Computed values

r²SCAN+D3(BJ) predicts that the (100) surface of In2Al3N5 [C2] (3.6 Å film) has an ionization potential of 5.1 eV. r²SCAN predicts that neutral antisite Ta on the vanadium sublattice (site 3 of 4) in trigonal HfTa<sub>3</sub>V<sub>8</sub> [No. 156] (36-atom cell) has a mean outward shift of the defect site's first shell of neighbours of 0.041 Å and a largest shift of a host atom of 0.070 Å. HSE06 predicts that Ge substituting for Cu in Pt7Cu [Fm-3m] (1 in 4) (remark: doubtful) has a substitution energy of -0.6 eV. PBEsol+DMFT predicts that B-site Br in AlB2-type B<sub>2</sub>V [No. 191] (1 in 16) has a largest lasting moment of a d shell in the paramagnet of 0.279 μB and a largest instantaneous moment of a d shell of 1.865 μB. As measured, K2MnCl6 (Fm-3m) has a volume of 24.92 Å³/atom (diffraction). r²SCAN predicts that K2MnCl6 [Fm-3m] has a volume of 25 Å³/atom. r²SCAN gives the orthorhombic F<sub>5</sub>Rb<sub>2</sub>Ti (010) surface [No. 71] (6.3 Å film) a largest spin moment on one atom of 0.761 μB. HSE06 gives hexagonal InMgN<sub>2</sub>Ti<sub>4</sub> [No. 187] a calculated band gap of 0.0 eV. r²SCAN gives orthorhombic O<sub>4</sub>SeTe [No. 46] a median energy of the optical transitions of 6.829 eV.